Simulation summary

compound	space group	system	functional	remark	result	measured
GePt₄Si	P6̄m2	-	PBE	-	density 15.64 g/cm³; avg. NN distance rNN 2.549 Å; unit-cell parameter a 4.159 Å; cell parameter along the c axis 6.246 Å; mean distance between the Pt site and its first-shell neighbors 2.850 Å	-
C₇Si	P4̄3m	+2% biaxial strain in the (001) plane	PBEsol	-	calculated energy band gap 2.02 eV	-
O₈TiV₃	C2/m	+1.5% shear strain between [100] and [010]	MS2	-	electronic density of states near the Fermi level (within about 0.4 eV) 0.235 states/eV per atom; spin polarization ratio near the Fermi energy 98.66 %; highest spin magnetic moment among all atomic sites 0.995 Bohr magnetons	-
SeSn₃Te₂	C2/m	-	r2SCAN	-	shortest Sn–neighbor distance in the first coordination shell 3.028 Å; longest Sn bond length in the first coordination shell 3.209 Å	-
InN₄Sc₃	C2/m	+0.8% biaxial strain in the (100) plane	PBE	-	unit-cell parameter a 10.64 Å; length of lattice vector b 3.265 Å; cell parameter along the c axis 5.637 Å; density 5.261 g/cm³; avg. NN distance rNN 2.252 Å; shortest In–neighbor distance in the first coordination shell 2.346 Å	-
Bi₂Sr₂Zn	Ibam	-	PBE	-	electronic density of states near the Fermi level (within about 0.2 eV) 0.077 states/eV per atom	-
Al₅AsGaPSb₄	Pm	+1.5% biaxial strain in the (100) plane	PBE	-	reciprocal of the direction-averaged inverse hole effective mass 0.141 mₑ; strain energy per atom 4.221 meV atom⁻¹; average in-plane stress (σxx + σyy)/2 (tensile > 0) 1.640 GPa	-
15R-zinc sulphide	-	-	PBE	-	static k value 9.3	ZnS (phase not stated): static permittivity 8.4 (radar frequency)
Al₄O₈Si	C2/m	at 1.5 GPa	PBEsol	-	reciprocal of the direction-averaged inverse hole effective mass 5.476 mₑ	-
Al4P3As	Amm2	-1% biaxial strain in the (001) plane	PET-MAD-S 1.6 (machine-learned potential)	-	strain energy per atom 1.613 meV atom⁻¹; average in-plane stress (σxx + σyy)/2 (tensile > 0) -1.238 GPa	-
NbS₄Sb	P6̄m2	-	rVV10	-	density 4.350 g/cm³; avg. NN distance rNN 2.607 Å; unit-cell parameter a 3.502 Å; cell parameter along the c axis 12.32 Å; mean bond length between the S site and its 3 nearest neighbours 2.607 Å	-
fluorite-type platinum dialuminide	Fm3̄m	-	PBEsol	-	elastic modulus C44 46.70 GPa	-
GaIn₂P₃	Imm2	-	PET-MAD-S 1.6 (machine-learned potential)	-	atomic volume 23.8 Å3/atom	-
MgZnAsCl	-	sheet, -0.5% biaxial strain in its plane	PBE	-	strain energy per atom 0.779 meV atom⁻¹; mean in-plane stress (σxx + σyy)/2 (negative in compression) -0.464 N/m	-
Al₂InN₄Sc	Cm	-	PET-OMAD-S (machine-learned potential)	without LO-TO splitting	maximum zone-center phonon frequency (no LO-TO splitting) 699 cm^-1	-
pyrite-type palladium diantimonide	-	-	PET-OMAD-S (machine-learned potential)	-	atomic volume 22.5 Å3/atom	volume 22.45 Å³/atom (diffraction)
antiferrodistortive STO	-	+3% uniaxial strain along [001], other dimensions held	PBEsol	-	me* 0.64 mₑ	unstrained SrTiO3 (I4/mcm): electron mass 1.5 m_e (single crystal, quantum oscillations)
Al₂LaO₆Y	R32	+2% uniaxial strain along [0001]	r2SCAN	-	strain energy per atom 4.578 meV atom⁻¹; uniaxial normal stress (compression negative) 7.154 GPa	-
AsLi₆NbO₈	P2	-	PBE0@PBE	-	calculated lowest direct band-gap energy E_dir 6.069 eV	-
copper cobalt tin selenide (Cu₂CoSnSe₄)	Fmm2	at 4.5 GPa	HSEsol	-	net spin moment 0.00 Bohr magnetons per atom	-
HfTiTaN3	P-3m1	-0.75% biaxial strain in the (0001) plane	CHGNet 0.3.0 (machine-learned potential)	-	strain energy per atom 0.725 meV atom⁻¹; average in-plane stress (σxx + σyy)/2 (tensile > 0) -1.515 GPa	-
As₂B₃Ga₃Sb₄	Cm	-	PBEsol	-	atomic volume 21.1 Å3/atom	-
lead(II) selenide (PbSe)	-	two-dimensional (2D) nanosheet	PBEsol	-	lowest zone-center optical phonon frequency (negative if imaginary) 36.13 cm^-1	-
C₃Ta₂Ti	P3̄m1	-	r2SCAN	-	density 11.37 g/cm³; avg. NN distance rNN 2.209 Å; unit-cell parameter a 3.135 Å; cell parameter along the c axis 7.649 Å; mean bond length between the Ti site and its 6 nearest neighbours 2.201 Å	-